Crystal	Symmetry	experiment	Theory	Result
rhombohedral NaNbO₃	R3c	-	PBE+D3(BJ)	mean electronic relative permittivity 5.341; long-wavelength refractive index (mean over directions) 2.311; birefringence (extraordinary less ordinary index) -0.066
Al4As3P	P-43m	-	GGA-PBE	mean electronic relative permittivity 9.161; long-wavelength refractive index (mean over directions) 3.027; birefringence (extraordinary less ordinary index) 0.000
CsRbPtCl3Br3	R3m	-	AM05	mean electronic relative permittivity 3.255
rock-salt NaF	Fm3̄m	electronic permittivity 1.75 (low temperature), refractive index 1.326 (at 589 nm)	r²SCAN	mean electronic relative permittivity 1.816; long-wavelength refractive index (mean over directions) 1.348; birefringence (extraordinary less ordinary index) 0.000
BN	F4̄3m	electronic permittivity 4.5 (cubic, 300 K)	PBEsol+D3(BJ)	mean electronic relative permittivity 4.643
Be₂TeSe	P4̄m2	-	r²SCAN	mean electronic relative permittivity 6.286; long-wavelength refractive index (mean over directions) 2.507
Al₂AsP	P4̄m2	-	r²SCAN	mean electronic relative permittivity 7.754; long-wavelength refractive index (mean over directions) 2.785
Ga₂AlInS₆	R3	-	r²SCAN	mean electronic relative permittivity 8.100; long-wavelength refractive index (mean over directions) 2.846
Li₈SeS₃	Pm3̄m	-	GGA-PBE	mean electronic relative permittivity 3.970; long-wavelength refractive index (mean over directions) 1.992; birefringence (extraordinary less ordinary index) 0.000
CdMg₂ZnTe₄	Pm	-	r2SCAN+D3(BJ)	mean electronic relative permittivity 6.086; long-wavelength refractive index (mean over directions) 2.467
CsKSnCl₆	F4̄3m	-	PBE+D3	mean electronic relative permittivity 2.923; long-wavelength refractive index (mean over directions) 1.710; birefringence (extraordinary less ordinary index) 0.000
Ba₂ZrHfO₆	Fm3̄m	-	GGA-PBE	mean electronic relative permittivity 4.729; long-wavelength refractive index (mean over directions) 2.175; birefringence (extraordinary less ordinary index) 0.000